First-principles data

| Compound | Space group | System | experiment | Functional | Calculated band gap [eV] |
|---|---|---|---|---|---|
| NiRhAl2 | P4/mmm | - | - | r2SCAN | 0.0 |
| cubic BP | - | -1.5% strain applied along the [110] axis | unstrained BP (F-43m): band gap = 2.0 eV (298 K) | HSE06 | 2.0 |
| hexagonal Ti2Li | P6_3/mmc, #194 | - | - | PBE | 0.0 |
| rhombohedral BeZnS2 | R3m, #160 | +1% strain applied along the [0001] axis | - | HSE06@PBE | 3.9 |
| trigonal TiNbN2 | P-3m1, #164 | - | - | PBEsol | 0.0 |
| Li2CN2 | I4/mmm | -1% uniaxial strain along [001] | - | r2SCAN | 4.0 |
| α-Zr | P63/mmc | at 4 GPa | Zr (P63/mmc) at ambient pressure: band gap = 0 eV (a metal, no gap) | optB86b-vdW | 0.0 |
| cubic RuCuAl | F-43m, #216 | - | - | rev-vdW-DF2 | 0.0 |
| Ga2PAs | R-3m | on the lattice of Al2PAs | unstrained Ga2PAs (alloy, F-43m): band gap = 2.0 eV (300 K) | PBEsol | 0.0 |
| tetragonal ZrRuNiSi2 | I-4m2, #119 | - | - | PBEsol | 0.0 |
| tetragonal Sc2InN3 | I4/mmm, #139 | - | - | rSCAN | 0.9 |
| rock-salt CaSe | Fm-3m, #225 | - | band gap = 3.85 eV (NaCl type, single crystal, 2 K, indirect, X conduction band to Gamma valence band) | B3PW91 | 3.7 |